Calculated properties

PBE predicts that Pb2Na2Cl3I3 in P-4m2, #115 has a cell volume per atom of 43 A^3/atom. PET-OMat-S (machine-learned potential) gives Ag3CsO2 in P-3m1, #164 (+0.8% isotropic strain within the (0001) plane) a cell volume per atom of 28 A^3/atom. SevenNet-l3i5+D3(BJ) (machine-learned potential) predicts that Ta3Nb3Br16 in Cm (+0.5% biaxial strain in the (001) plane) has a cell volume per atom of 26 A^3/atom. optB88-vdW gives NbCrAlC in P-6m2 (+2.4% biaxial strain in the (11-20) plane) a cell volume per atom of 14 A^3/atom. PBE+D3 gives L12 Tl3La in Pm-3m, #221 a cell volume per atom of 28 A^3/atom. PBE+D3(BJ) gives Ga2B2N3P in Pmm2, #25 (6 GPa) a cell volume per atom of 10 A^3/atom. PBEsol gives NbTaN2 in P3m1, #156 a cell volume per atom of 10 A^3/atom. PBEsol predicts that Sr2CeWS6 in P4/mmm has a cell volume per atom of 24 A^3/atom. PBEsol predicts that CoRh in Pm, #6 has a cell volume per atom of 12 A^3/atom. r2SCAN predicts that CaWO3 in Pm-3m (at 4 GPa) has a cell volume per atom of 12 A^3/atom. PBE+D3(BJ) gives Se3Cl2 in P21/c a cell volume per atom of 26 A^3/atom. PBEsol gives GaIn3P2As2 in P-4m2, #115 a cell volume per atom of 25 A^3/atom. PET-OMat-S (machine-learned potential) predicts that Ni3La in R-3m, #166 (+1% [1-100] uniaxial strain) has a cell volume per atom of 15 A^3/atom. In experiments on unstrained Ni3La (R-3m), the volume is 15.56 Å³/atom (diffraction). LDA predicts that fcc Fe in Fm-3m, #225 (remark: not the ground state; doubtful) has a cell volume per atom of 10 A^3/atom. In the lab, Fe (Fm-3m) shows a volume of 11.58 Å³/atom (diffraction). r2SCAN gives Nb2Ta2HfC5 in R3m, #160 a cell volume per atom of 11 A^3/atom. PBEsol predicts that Zn2CdMgTe4 in Cm, #8 (+1.5% isotropic strain within the (001) plane) has a cell volume per atom of 31 A^3/atom. vdW-DF-cx predicts that In2RhLi in Fm-3m, #225 has a cell volume per atom of 17 A^3/atom. PBE+D3 predicts that Sn2ZnMgO6 in R3, #146 (+1.2% isotropic strain within the (0001) plane) has a cell volume per atom of 12 A^3/atom. revPBE predicts that δ-WN in P-6m2, #187 (-0.5% isotropic strain within the (11-20) plane) has a cell volume per atom of 10 A^3/atom. In experiments on unstrained WN (P-6m2), the volume is 10.23 Å³/atom (diffraction). MACE-MPA-0 (machine-learned potential) gives NbZrHf2O8 in Pmm2, #25 a cell volume per atom of 11 A^3/atom. rev-vdW-DF2 predicts that MoWS4 in P-6m2, #187 (+1% isotropic strain within the (0001) plane) has a cell volume per atom of 18 A^3/atom. LDA gives LiI in Fm-3m a cell volume per atom of 24 A^3/atom. Experiment gives LiI (Fm-3m) a volume of 27.00 Å³/atom (diffraction). PET-OMat-S (machine-learned potential) gives Ga2Al2As3Bi in Pm, #6 (+3% isotropic strain within the (001) plane) a cell volume per atom of 27 A^3/atom. MACE-MPA-0+D3(BJ) (machine-learned potential) predicts that Zr3HfO8 in R-3m, #166 (5 GPa) has a cell volume per atom of 11 A^3/atom.